Simulation summary

RS-DDH run on monoclinic AlSCl (space group P21/m, No. 11), neutral S-on-Cl antisite, 48-atom cell (remark: doubtful) finished: calculated maximum bandgap in the neighbourhood of the Fermi energy = 3.207 eV
r2SCAN0 run on monoclinic sodium hafnium vanadium fluoride NaHf2VF11 (space group C2/m, No. 12) finished: calculated maximum bandgap in the neighbourhood of the Fermi energy = 5.271 eV, calculated HOMO-LUMO gap = 5.138 eV, largest local magnetic moment (spin contribution) = 2.736 μB
HSE06+D3(BJ) run on trigonal hafnium zirconium tin sulfide HfZr2SnS8 (space group P3m1, No. 156), Cl-for-S substitution (site 1 of 8), 1 in 24 finished: calculated maximum bandgap in the neighbourhood of the Fermi energy = 1.440 eV, calculated HOMO-LUMO gap = 0.000 eV
HISS run on monoclinic ordered CuGa0.75Al0.25O2 (space group P2/m, No. 10) finished: calculated maximum bandgap in the neighbourhood of the Fermi energy = 3.707 eV, calculated HOMO-LUMO gap = 3.707 eV
PBE0 run on tetragonal beryllium cadmium oxide BeCdO2 (space group I-42d, No. 122), N-for-O substitution, 5% N finished: calculated maximum bandgap in the neighbourhood of the Fermi energy = 2.778 eV, calculated HOMO-LUMO gap = 2.778 eV, total spin magnetic moment of the cell = 1 μB, largest local magnetic moment (spin contribution) = 0.556 μB
TASK run on monoclinic CsHPtF6 (space group C2, No. 5), Sb-for-Pt substitution, 1 in 4 finished: calculated maximum bandgap in the neighbourhood of the Fermi energy = 1.575 eV, calculated HOMO-LUMO gap = 0.000 eV
PBEsol0 run on tetragonal mercury gallium aluminum telluride HgGaAlTe4 (space group I-4, No. 82) finished: calculated maximum bandgap in the neighbourhood of the Fermi energy = 2.399 eV, calculated HOMO-LUMO gap = 2.399 eV
HISS run on KNaRu2O6 (space group C2/c), Li substituting for Na, 16.7% Li (remark: not the ground state) finished: calculated maximum bandgap in the neighbourhood of the Fermi energy = 3.295 eV, calculated HOMO-LUMO gap = 3.295 eV, total spin magnetic moment of the cell = 12 μB, largest local magnetic moment (spin contribution) = 0.504 μB
MS-PBEl run on triclinic Cd3STe2 (space group P1, No. 1), Cl-for-Te substitution (site 2 of 4), 1 in 8 finished: calculated maximum bandgap in the neighbourhood of the Fermi energy = 0.662 eV, calculated HOMO-LUMO gap = 0.000 eV
HSE06 hybrid DFT run on monoclinic lanthanum zinc platinum oxide La2ZnPtO6 (space group C2/m, No. 12) finished: calculated maximum bandgap in the neighbourhood of the Fermi energy = 3.362 eV, calculated HOMO-LUMO gap = 3.362 eV
RS-DDH run on tetragonal CoSr2Ge2O7 (space group P-421m, No. 113), neutral O vacancy (next to 2 Ge), 48-atom cell finished: calculated maximum bandgap in the neighbourhood of the Fermi energy = 4.694 eV, calculated HOMO-LUMO gap = 4.694 eV, total spin magnetic moment of the cell = 12 μB, largest local magnetic moment (spin contribution) = 2.613 μB
HSE06 hybrid DFT run on haydeeite (MgH6Cu3O6Cl2), neutral O vacancy, 36-atom cell (remark: doubtful) finished: calculated maximum bandgap in the neighbourhood of the Fermi energy = 1.843 eV
HISS+SOC run on Cu2ZnSnS4 (space group I-42m) finished: calculated maximum bandgap in the neighbourhood of the Fermi energy = 1.653 eV, calculated HOMO-LUMO gap = 1.653 eV
DD-r2SCANH run on MgO2 (space group Pa-3), Mo substituting for Mg, 1 in 16 (remark: doubtful) finished: calculated maximum bandgap in the neighbourhood of the Fermi energy = 4.207 eV; vs experiment: MgO2 (Pa-3): optical gap 4.41 eV (nanostructure, UV-Vis absorption)
r2SCAN+rVV10 run on orthorhombic calcium hafnium thorium bromide Ca2HfThBr12 (space group Pmm2, No. 25), neutral Br vacancy (site 8 of 8), 32-atom cell finished: calculated maximum bandgap in the neighbourhood of the Fermi energy = 1.488 eV, calculated HOMO-LUMO gap = 0.168 eV
HSE06 hybrid DFT run on cubic K3TeH (space group Pm-3m, No. 221), neutral native H interstitial, 40-atom cell finished: calculated maximum bandgap in the neighbourhood of the Fermi energy = 2.071 eV, calculated HOMO-LUMO gap = 0.000 eV